First-principles data

| Formula | Space group | Functional | Remark | Cell volume per atom [Å^3/atom] | measured |
|---|---|---|---|---|---|
| YCuP | I41md | PBEsol | - | 17.0 | - |
| Mn6SiGeC2 | I-42m | r2SCAN | doubtful | 11.5 | - |
| Fe2CoNi2 | R-3m | PBEsol | - | 10.7 | - |
| CoPt5 | Cmmm | MEAM (force field) | - | 14.6 | - |
| Ti2Co3Ir2Pt | C2/m | MACE-MPA-0 (machine-learned potential) | - | 13.5 | - |
| ordered Sn0.2Si0.8 | Imm2 | r2SCAN | - | 22.6 | - |
| La2Pd6Ga | C2/m | r2SCAN | - | 19.1 | - |
| Nb4CoAs | P4/mcc | SevenNet-l3i5 (machine-learned potential) | - | 16.7 | - |
| La4Pt2Pd2AsP3 | Imm2 | PBEsol | - | 20.8 | - |
| Mg2Sn2GeO8 | C2/m | r2SCAN+rVV10 | - | 11.5 | - |
| AgAlSe2 | Fdd2 | r2SCAN | - | 24.6 | AgAlSe2 (I-42d): volume = 23.83 Å³/atom (diffraction) |
| In2Ga4Te5Se | Cm | HSE06+D3 | - | 31.6 | - |
| K2O6ICl | Pm | PBEsol | - | 18.2 | - |
| Ca2LaAg2Al7 | R-3m | PBEsol | - | 20.1 | - |
| In2TiZnN | P4/mmm | PET-OMat-S (machine-learned potential) | - | 18.4 | - |
| Hf2PtSe3Te3 | Cm | HSE06+D3 | - | 26.6 | - |